First-principles data

r²SCAN+rVV10 gives Y6C2N (C2/m) a density of 4.76 g/cm³, an energy above competing phases of 21 meV/atom, a cohesive energy of 5.86 eV/atom and a states at Fermi level of 0.54 per eV per atom.
r²SCAN with the coupling to phonons predicts that Ti4TaN5 (I4/m) has a Sommerfeld coefficient γ in r2SCAN of 18.00 mJ/(mol K²).
r2SCAN meta-GGA predicts that AlB2-type chromium diboride has a largest atomic moment of 1.91 μB, a magnetisation of 0.00 T, a size of the spin polarisation at Fermi level of 0.00 % and a lead of parallel spins over the best other order of -28 meV per magnetic atom. When it is measured, the ordered moment is 0.5 μB (hexagonal C32 (AlB2-type), single crystal, for Cr, neutron scattering).
r²SCAN+U gives wolframite-type gallium tantalate (P2/c) a share of the heat-carrying phonons' scattering that is by four-phonon collisions at 300 K by the Boltzmann equation in r2SCAN+U of 3.5 % and a share of the lattice thermal conductivity in r2SCAN+U at 300 K that is left in grains of 50 nm of 55.2 %.
r2SCAN meta-GGA predicts that NpPu6O12 (R-3) has a net moment of 1.63 μB per atom.
r2SCAN meta-GGA gives CuMg2GaS4 (Pmn21) a bulk modulus of 69 GPa.
DFT (PBEsol) gives HfCa6S8 (Fm-3m) (temperature: 300) a lattice thermal conductivity along c at 300 K by the Boltzmann equation in PBEsol of 5.58 W/(m K).
r²SCAN+rVV10 gives the (102) surface of CdHg2MgTe4 (I-42m) a surface energy of 0.34 J/m².
PBEsol with the coupling to phonons gives Ti3GeN2 (P63/mmc) a Sommerfeld coefficient γ of 8.66 mJ/(mol K²).
r2SCAN meta-GGA gives SnZnAg6 (Amm2) a resistivity at 300 K of 8.7 μΩ cm.
r2SCAN meta-GGA gives the (110) surface of CdPd3H (Pm-3m) a work function of 4.55 eV.
r2SCAN meta-GGA predicts that Ga3Ba3Si (Imm2) has a volume of 31.7 Å³ per atom.